* In2Ga2P3Sb (Cmm2): PET-OMAD-S (machine-learned potential) (remark: without LO-TO splitting) highest phonon wavenumber at q = 0 (without LO–TO splitting) 317 cm^-1
* CdPb₃Te₄ (Imma, no. 74): PBEsol E_f -0.33 eV per atom
* V₂Ca₄O₉ (P6₃/m, no. 176): PBE+U volume 13.2 A^3/atom
* half-Heusler YPdBi (F-43m): LDA volume 23.8 A^3/atom
* Hg₂Cd₃S₃Se₂ (R3m, no. 160), under biaxial strain of -1% in the (0001) plane: HSE06+D3(BJ) calculated energy band gap 0.62 eV
* Zn₄MgO₅ (C2/m, no. 12), ε_[001] = +0.75%, uniaxial: PET-OMAD-S (machine-learned potential) volume 9.7 A^3/atom
* GaIn₃N₄ (Pm, no. 6): vdW-DF-cx (remark: doubtful: it includes the strain energy of another functional's geometry) E_f -0.25 eV per atom
* L11 CuNi, under biaxial strain of -1.2% in the (0001) plane: r²SCAN mean Fermi speed 4.068 10⁵ m/s
* tetragonal MoSrO₄, ε_[001] = +2%, uniaxial: PBE unit-cell edge length a 5.442 angstrom, c-axis lattice parameter 12.44 angstrom, density ρ 4.463 g cm⁻³, average nearest-neighbor distance ⟨dNN⟩ 1.929 angstrom, shortest bond length from Mo to its first coordination sphere 1.786 angstrom, first-shell Mo bond distance (max.) 1.786 angstrom [lab value: unstrained MoSrO4 (I41/a): a = 5.396, c = 12.025 Å; unstrained MoSrO4 (scheelite, I41/a): density 4.662 g/cm³]
* ZrNbW2N4 (Pmm2), -1.5% biaxial strain in the (001) plane: r²SCAN volume 10.5 A^3/atom
* gray antimony (Sb), under biaxial strain of -2% in the (0001) plane: PBEsol strain-induced change in total energy 6.494 meV per atom, half-trace of the in-plane stress tensor (compression negative) -1.696 GPa
* Sc₃Y₂N₅ (C2/m, no. 12), under biaxial strain of -1.5% in the (001) plane: PBEsol strain-induced change in total energy 7.975 meV per atom, half-trace of the in-plane stress tensor (compression negative) -6.784 GPa
* ZnSn3O4 (P4mm): r²SCAN+rVV10 mh* (harmonic average over directions) 0.845 m_0
* zincite (ZnO), ε_[0001] = -1.2%, uniaxial: PBE volume 12.4 A^3/atom [lab value: unstrained ZnO (P63mc): volume 11.90 Å³/atom (298 K, diffraction)]
* β-SiC, under biaxial strain of -2% in the (111) plane: EDIP (force field) strain-induced change in total energy 13.60 meV per atom, half-trace of the in-plane stress tensor (compression negative) -10.77 GPa
* VNbO₄ (I4̄m2, no. 119): BLYP net magnetic moment μ 0.31 μB/atom
* In₂Sr (P6₃/mmc, no. 194), ε_[11̄00] = -2%, uniaxial: PBE volume 30.3 A^3/atom
* TiCuLi₂NaSe₄ (P4̄2m, no. 111): r²SCAN (remark: doubtful: it includes the strain energy of another functional's geometry) E_f -1.20 eV per atom
* WS2, sheet, -1% biaxial strain in its plane: PBEsol frequency of the lowest Γ-point optical mode (negative values denote imaginary frequencies) 299.2 cm^-1
* hexagonal HgO: PBEsol+D3(BJ) calculated minimum direct band gap 1.288 eV
* ZrPtSi2 (Pmn21): MACE-MPA-0 (machine-learned potential) volume 15.7 A^3/atom
* NbVBa₂O₆ (P4/mmm, no. 123), uniaxial ε_[001] = +1.5%, ε⊥ = 0: MACE-MPA-0 (machine-learned potential) strain-induced change in total energy 1.804 meV per atom, uniaxial stress (tension positive) 2.717 GPa
* NbRb₃O₈ (I4̄2m, no. 121), same cell size and shape as K₃NbO₈: PBE (remark: doubtful) mh* (harmonic average over directions) 3.609 m_0
* Sn₂K₂AsSb (P3m1, no. 156), ε_[11̄00] = -1%, uniaxial: PBE strain-induced change in total energy 0.438 meV per atom, uniaxial stress (tension positive) -0.390 GPa
* Pb2SeS (P4/mmm), +2.4% uniaxial strain along [001]: CHGNet 0.3.0 (machine-learned potential) strain-induced change in total energy 0.517 meV per atom, uniaxial stress (tension positive) 0.213 GPa
* Mo₂STe₃ (Imm2, no. 44), under biaxial strain of -0.5% in the (010) plane: optB88-vdW effective mass of electrons 0.67 m_0
* Ni₄PdPtFe₂ (Amm2, no. 38), ε_[001] = -1%, uniaxial: PBEsol net magnetic moment μ 1.15 μB/atom
* Ti₅HfN₆ (C2/m, no. 12), under biaxial strain of +0.8% in the (010) plane: RPBE electronic density of states near the Fermi level (within about 0.4 eV) 0.447 states/eV per atom, strain-induced change in total energy 2.116 meV per atom, half-trace of the in-plane stress tensor (compression negative) 4.034 GPa
* B1 HoSb: PBEsol volume 28.8 A^3/atom [lab value: volume 28.79 Å³/atom (diffraction)]
* PNbS₄ (I4̄, no. 82), under biaxial strain of -2% in the (001) plane: SevenNet-l3i5 (machine-learned potential) volume 27.1 A^3/atom
* Pb₃CrEu (Pbcm, no. 57): PBE+U volume 29.5 A^3/atom
* AlGaInP₃ (C222₁, no. 20): MACE-MPA-0+D3(BJ) (machine-learned potential) B0 87 GPa